Task: estimate the r2SCAN+rVV10 result for Rb2CdP2S6 in P21/c, monoclinic.
Answer: mean atomic volume 26.0 Å³/atom

Task: estimate the r2SCAN result for CuAl in I41/amd.
Answer: mean atomic volume 13.2 Å³/atom
As measured, CuAl (C2/m) has a volume of 14.03 Å³/atom (diffraction).